DFT results

Q: What does PBEsol give for β-magnesium arsenide ((10-10)-plane biaxial strain: -1%)?
A: The average volume per atom is 20.8 Å^3/atom.
Measurements on unstrained Mg3As2 (Pn-3m) find a volume of 22.70 Å³/atom (diffraction).